At the GGA-PBE level, Ge1 N4 Si2 (#6) (-2% uniaxial strain along [001]) shows a cell parameter a of 7.819 Å, a b-axis lattice constant of 2.993 Å, a cell parameter along the c axis of 7.656 Å, a ρ of 3.920 g cm⁻³, a mean nearest-neighbor separation of 1.758 Å and a minimum first-shell coordination distance d_min of Si of 1.719 Å.
At the GGA-PBE level, HfZrN2 (P-6m2) (+0.5% uniaxial strain along [1-100]) shows a cell parameter a of 3.184 Å, a cell parameter along the c axis of 5.467 Å, a ρ of 10.33 g cm⁻³, a mean nearest-neighbor separation of 2.280 Å, a minimum first-shell coordination distance d_min of N of 2.274 Å and a longest N bond length in the first coordination shell of 2.306 Å.
At the PBE+U level, RbKCrF5 (C2/m) shows a cell parameter a of 13.65 Å, a b-axis lattice constant of 5.831 Å, a cell parameter along the c axis of 7.618 Å and a ∠(a, c) of the conventional cell of 118.4 °.
At the r²SCAN level, Ge2 Pd1 Pt5 Si1 (#38) (+3% uniaxial strain along [010]) shows a cell parameter a of 3.586 Å, a b-axis lattice constant of 11.77 Å, a cell parameter along the c axis of 6.470 Å, a ρ of 15.26 g cm⁻³, a mean nearest-neighbor separation of 2.486 Å and a minimum first-shell coordination distance d_min of Pt of 2.446 Å.
According to GGA-PBEsol, ordered CdTe0.25S0.25Se0.5 (#156) (+1.5% biaxial strain in the (0001) plane) has a cell parameter a of 4.383 Å, a cell parameter along the c axis of 27.85 Å, a ρ of 5.498 g cm⁻³, a mean nearest-neighbor separation of 2.622 Å, a minimum first-shell coordination distance d_min of Cd of 2.530 Å and a longest Cd bond length in the first coordination shell of 2.810 Å.
At the GGA-PBE level, Ag1 Al3 (#12) (started as P-1) shows a cell parameter a of 18.87 Å, a b-axis lattice constant of 2.882 Å, a cell parameter along the c axis of 4.957 Å, a ρ of 4.668 g cm⁻³, a mean nearest-neighbor separation of 2.841 Å and a ∠(a, c) of the conventional cell of 94.76 °.
According to GGA-PBEsol, C1 In2 N1 Ti4 (#164) (-1.5% uniaxial strain along [11-20]) has a cell parameter a of 3.090 Å, a cell parameter along the c axis of 13.93 Å, a ρ of 6.509 g cm⁻³, a mean nearest-neighbor separation of 2.302 Å, a minimum first-shell coordination distance d_min of In of 2.969 Å and a longest In bond length in the first coordination shell of 3.090 Å.
At the GGA-PBEsol level, niobium phosphide (#109) (+2% uniaxial strain along [001]) shows a cell parameter a of 3.302 Å, a cell parameter along the c axis of 11.51 Å, a ρ of 6.556 g cm⁻³, a mean nearest-neighbor separation of 2.525 Å, a minimum first-shell coordination distance d_min of Nb of 2.525 Å and a longest Nb bond length in the first coordination shell of 2.529 Å. In the lab, unstrained NbP (β, I41md) shows a = 3.34, c = 11.408 Å and a density of 6.54 g/cm³ (X-ray).
At the GGA-PBEsol level, β-divanadium hydride (#12) shows a cell parameter a of 4.380 Å, a b-axis lattice constant of 2.919 Å, a cell parameter along the c axis of 4.402 Å, a ρ of 6.119 g cm⁻³, a mean nearest-neighbor separation of 1.775 Å and a ∠(a, c) of the conventional cell of 97.19 °. Experiment gives it a = 4.457, b = 3.002, c = 4.476 Å (powder, 300 K, on the paper's own axes).
According to GGA-PBE, ZnHfP2 (R3m) (at 1 GPa) has a cell parameter a of 4.040 Å, a cell parameter along the c axis of 19.23 Å, a ρ of 5.604 g cm⁻³, a mean nearest-neighbor separation of 2.429 Å, a minimum first-shell coordination distance d_min of Hf of 2.430 Å and a longest Hf bond length in the first coordination shell of 2.529 Å.
According to PBE+D3(BJ), 2H-NbS2 (P63/mmc) has a cell parameter a of 3.303 Å, a cell parameter along the c axis of 11.89 Å, a ρ of 4.641 g cm⁻³, a mean nearest-neighbor separation of 2.465 Å, a minimum first-shell coordination distance d_min of S of 2.465 Å and a longest S bond length in the first coordination shell of 2.465 Å. As measured, it has a = 3.31, c = 11.89 Å (2H, diffraction) and a density of 4.41 g/cm³ (hexagonal).
At the rev-vdW-DF2 level, Ge2 Pb1 Sn1 Te5 (#156) (P3m1 order with 20% unlike pairs) shows a cell parameter a of 4.274 Å, a cell parameter along the c axis of 17.21 Å, a ρ of 6.764 g cm⁻³ and a mean nearest-neighbor separation of 2.969 Å.
According to GGA-PBEsol, ordered Si1.5Ge1.5N4 (#146) has a cell parameter a of 9.409 Å, a cell parameter along the c axis of 5.778 Å, a ρ of 4.658 g cm⁻³, a mean nearest-neighbor separation of 1.771 Å, a minimum first-shell coordination distance d_min of Si of 1.738 Å and a longest Si bond length in the first coordination shell of 1.793 Å.
According to PBE+D3(BJ), S1 Se1 W1 (#187) (-3% biaxial strain in the (0001) plane) has a cell parameter a of 3.119 Å, a cell parameter along the c axis of 12.60 Å, a ρ of 9.227 g cm⁻³, a mean nearest-neighbor separation of 2.456 Å, a minimum first-shell coordination distance d_min of S of 2.401 Å and a longest S bond length in the first coordination shell of 2.401 Å.
According to r²SCAN, ordered K0.5Na0.5H2N (#6) (at 3 GPa) has a cell parameter a of 4.182 Å, a b-axis lattice constant of 3.453 Å, a cell parameter along the c axis of 5.715 Å, a ρ of 1.897 g cm⁻³, a mean nearest-neighbor separation of 1.400 Å and a minimum first-shell coordination distance d_min of N of 1.022 Å.
According to GGA-PBEsol, Cr1 Mo2 N3 (#187) has a cell parameter a of 2.797 Å, a cell parameter along the c axis of 8.196 Å, a ρ of 8.551 g cm⁻³ and a mean nearest-neighbor separation of 2.100 Å.